{"formula": "MnBO3", "sg": "R-3, no. 148", "xc": "r2SCAN meta-GGA", "average volume per atom [Å^3/atom]": 9}
{"formula": "Li2Si2O5", "sg": "P-4", "experiment": "Li2Si2O5 (Ccc2): Young's modulus = 122 GPa (polycrystal, 295 K, ultrasonic resonance); Li2Si2O5 (amorphous): shear modulus = 30 GPa", "xc": "r2SCAN meta-GGA", "modulus of rigidity [GPa]": 35, "E-modulus [GPa]": 88}
{"formula": "CsNaFePO5", "sg": "P21/m, no. 11", "xc": "a learned potential, on a structure that the potential relaxed and DFT didn't", "equilibrium volume V0 from ML force field relaxation only (no DFT relaxation) [Å^3/atom]": 16.86, "MLFF formation energy E_form of the MLFF-optimised structure without DFT re-optimisation [eV/atom]": -2.278, "ML-potential decomposition energy (negative if stable, structure relaxed by the potential and not by DFT) [meV/atom]": 48}
{"formula": "CsMnBr2Cl3", "sg": "Imma, no. 74", "xc": "r2SCAN+rVV10", "heat of formation [eV/atom]": -1.4}